Computed values

Compound	Symmetry	Case	Method	Result	experiment
MgSn₅Se₆	C2/m, monoclinic	shear strain of +3.6% between the [100] and [010] directions	SOGGA	energy relative to the unstrained cell 3.129 meV/atom; shear stress 1.105 GPa	-
Co2Ni3Al3	Amm2	at 7.5 GPa	BEEF-vdW	volume 11.3 Å³/atom	-
Fe₄Ge	I4/m, tetragonal	UUD spin structure	DFT-PBEsol	mean distance to the nearest neighbour 2.437 Å	-
BaMgAg₂As₂O₈	P-3, trigonal	lattice fixed to that of BaMgAg₂V₂O₈	N12-SX	computed smallest direct gap 3.922 eV	-
PbCdSTe	R3m	at 1 GPa	DFT-PBEsol	volume 25.8 Å³/atom	-
Cs₂I₃BrF₂	I4mm, tetragonal	-	DFT-PBEsol	elastic constant C11 17.08 GPa; elastic constant C12 8.86 GPa; elastic constant C13 6.77 GPa; elastic constant C33 52.63 GPa; elastic constant C44 -0.21 GPa	-
WTi2Si2C5	R3m	-	SG4	computed band gap 0.00 eV	-
NbAg2	Immm	-	DFT-r2SCAN	density of states within about 0.2 eV of the Fermi level 0.416 states/eV per atom; mean Fermi velocity 4.369 10⁵ m/s	-
SrIrNi	Imma, orthorhombic	under uniaxial strain of +1.6% in the [100] direction, other dimensions fixed	DFT-HSE06	computed band gap 0.00 eV	-
Bi₄As₂O₃	P-3m1, trigonal	-	r2SCAN+D3(BJ)	volume 20.4 Å³/atom	-
hexagonal ZnTe	P6₃mc, hexagonal	-3% (11-20) biaxial strain	DFT-PBEsol	volume 26.8 Å³/atom	unstrained ZnTe (P63mc): volume 27.59 Å³/atom (diffraction)
Pd₂In	C2/m, monoclinic	-	DFT-PBEsol	lowest optical phonon at the zone centre (negative if imaginary) 91.99 cm⁻¹	-
Sc₃Pd₂GaSn₃	P-6, hexagonal	-	vdW-DF-C09	computed band gap 0.00 eV	-
TlInCl₆	C2, monoclinic	-1.2% (001) biaxial strain	mBEEF	electron effective mass 1.10 m_e	-
LaScAl2O6	P-3m1	-	DFT-PBEsol	formation energy -3.20 eV/atom	-
Ti3SiO	Pm-3m	-	DFT-PBEsol	bulk modulus 181 GPa	-